r²SCAN run on Ba₂InO₂N [No. 36] finished: volume per atom = 18.8 A^3/atom
GGA-PBE run on GdRu₂SiC [No. 63] finished: volume per atom = 15.3 A^3/atom; vs experimental value: volume = 15.17 Å³/atom (293 K, diffraction)
r2SCAN+U run on layered Li₂MnO₃ [No. 12] finished: calculated lowest direct bandgap = 2.99 eV; vs experimental value: optical gap = 2.03 eV (roughly, at an unstated temperature, from the optical absorption edge)
r²SCAN run on K₄AsI [No. 141] finished: net magnetization = 0.00 μB/atom